Computed values

Compound, Symmetry, System, experiment, Method, Remark, Work function [eV]
vanadium diselenide, P6_3/mmc, "ultrathin sheet, 2 monolayers", "VSe2 (P-3m1): work function 5 eV (film, 1 layer, 300 K, synchrotron photoemission)", rVV10, doubtful, 5.44
YAu2Ga2, I4/mmm, "(100) facet, film 6.0 angstroms in thickness", -, LDA, -, 4.00
RuCuO4, -, "thin film exposing the (010) face, ~9 Å thick ({100} of the parent tetragonal lattice), outermost O replaced by Se", -, HSE06, -, 5.88
Zr3CoNi2Al3, -, "thin film exposing the (10-10) face, ca. 12 Å thick, in the ordered crystal's own setting, outermost Ni sites occupied by Pt", -, optB88-vdW, -, 3.56
TaMo, P4/nmm, "(100) surface, 8.0 Å film", -, PBEsol, -, 4.00
FeCoHfSi2, I-4m2, "(100) facet, film 5.6 angstroms in thickness", -, r2SCAN, -, 4.69
Nb5Ru6Pd, Immm, "(001) facet, film 12.7 angstroms in thickness", -, LDA, -, 4.53
HfNiAl, P-62m, "(10-10) facet, film 17.7 angstroms in thickness", -, v2-sregTM, -, 4.02
RhCo3, P6_3/mmc, "(0001) facet, film 6.1 angstroms in thickness", -, PBEsol, -, 5.12
Ru4Rh, P-3m1, "(10-10) facet, film 9.3 angstroms in thickness", -, WC, -, 4.92
VTe4, -, "Sn substituting for V in a sheet, 1 in 4", -, r2SCAN, -, 5.23
Ba3Ag5, -, "thin film exposing the (110) face, roughly 9 Å in thickness, outermost Ba sites occupied by Ca", -, r2SCAN, -, 2.92
TaPt, P4/nmm, "(110) surface, 14.2 Å film", -, r2SCAN, -, 4.79
Co2GaGe2, P-3m1, "(0001) facet, film 4.7 angstroms in thickness", -, LDA, doubtful, 4.82
Cu2Al, -, "thin film exposing the (001) face, film thickness ca. 8 Å, {0001} surface in the underlying hexagonal setting, Ti substitution at the outermost Al positions", -, TM, -, 4.60
Zr2Ni4InGa, P-3m1, "(11-20) surface, 10.4 Å film", -, PBEsol, -, 4.41